First-principles data

Pd$_{6}$SnTe$_{2}$ [No. 8], point defect Ga$_{\mathrm{Sn}}$, site fraction 1/4 by PET-OMat-S (machine-learned potential) => substitution energy 0.1 eV
KBa$_{3}$Nb$_{4}$O$_{12}$ [No. 123], neutral point defect Vac$_{\mathrm{Ba}}$ (site 3 of 3), 40-atom supercell, referenced to the pure elements by HSE06 (remark: doubtful: it includes the strain energy of another functional's geometry) => E$_{form}$ 3.2 eV
Sc2N, (001) film, about 7 Å thick, with Al for the outermost Sc by r²SCAN => electronic density of states near the Fermi level (within about 0.2 eV) 0.283 states/eV per atom
CoNi [No. 166] by r²SCAN => electronic density of states near the Fermi level (within about 0.4 eV) 0.995 states/eV per atom, spin polarization around the Fermi energy -73.05 %, maximum local spin moment 1.907 μ_B; vs experiment: CoNi (alloy, Fm-3m): ordered moment = 1.8 μB (for Co, neutron diffuse scattering)
Fe$_{5}$Al$_{3}$B$_{2}$ [No. 127], neutral point defect Vac$_{\mathrm{Al}}$ (15-fold site), 40-atom supercell, referenced to the pure elements by SevenNet-l3i5 (machine-learned potential) => E$_{form}$ 2.7 eV
IrAlF$_{6}$ (10-10) [No. 148], 7.1 Å slab by GGA-PBEsol => E$_{vac}$ − E$_{CBM}$ 6.4 eV
RhPd$_{4}$Cu$_{5}$ [No. 123], neutral point defect Vac$_{\mathrm{Cu}}$ (site 2 of 3), 40-site supercell by r²SCAN => mean outward displacement of first-shell atoms from the defect site -0.138 angstrom, maximum atomic displacement in the host lattice 0.244 angstrom
Sc$_{3}$Ir$_{2}$Cu [No. 65], neutral point defect Vac$_{\mathrm{Sc}}$ (14-fold site), 24-site supercell by GGA-PBEsol => electronic density of states near the Fermi level (within about 0.4 eV) 0.501 states/eV per atom
YZrGe [No. 129] by GGA-PBEsol => wavenumber of the lowest-lying optical phonon at the Brillouin zone centre (negative if imaginary) 97.76 cm-1
In$_{3}$AlNP$_{3}$ [No. 8], neutral point defect Vac$_{\mathrm{P}}$ (site 6 of 6), 48-atom supercell, referenced to the pure elements by PET-MAD-S 1.6 (machine-learned potential) => E$_{form}$ 1.9 eV
Ba$_{3}$Ag$_{2}$Sn$_{2}$ (010) [No. 12], 9.9 Å slab by r²SCAN => electronic density of states near the Fermi level (within about 0.2 eV) 0.573 states/eV per atom
calcium metavanadate (001) [No. 15], 11.1 Å slab by HSE12 => calculated lowest direct bandgap 4.771 eV
Hf$_{5}$MoRu$_{4}$ [No. 123] by r2SCAN+SOC (remark: doubtful: it includes the strain energy of another functional's geometry) => formation energy -0.7 eV/atom
NaFeO$_{6}$I (11-20) [No. 149], 5.0 Å slab by r²SCAN => VBM depth below vacuum 6.8 eV
ordered CdSe$_{0.625}$Te$_{0.375}$ [No. 156], neutral point defect Vac$_{\mathrm{Se}}$ (site 3 of 5), 48-atom supercell, referenced to the pure elements by HSE06 => E$_{form}$ 3.2 eV
FrRb$_{4}$H$_{5}$ [No. 71], point defect O$_{\mathrm{H}}$ (site 1 of 3), site fraction 1/15 by GGA-PBEsol => net spin magnetization integrated over the cell 0.999 μ_B, maximum local spin moment 0.543 μ_B